How well do first-principles methods describe parkerite-type Ni3Bi2Se2?

### Density
| source | value | notes |
|---|---|---|
| PBE | 8.97 g/cm³ | calculated |
| r²SCAN+rVV10 | 9.34 g/cm³ | calculated |
| r2SCAN | 9.15 g/cm³ | calculated |
| expt. | 9.21 g/cm³ | Bi2Ni3S2 type (parkerite), single crystal, X-ray density, X-ray diffraction |

### Volume
| source | value | notes |
|---|---|---|
| PBE | 19.89 Å³/atom | calculated |
| r²SCAN+rVV10 | 19.09 Å³/atom | calculated |
| r2SCAN | 19.5 Å³/atom | calculated |
| expt. | 19.37 Å³/atom | diffraction |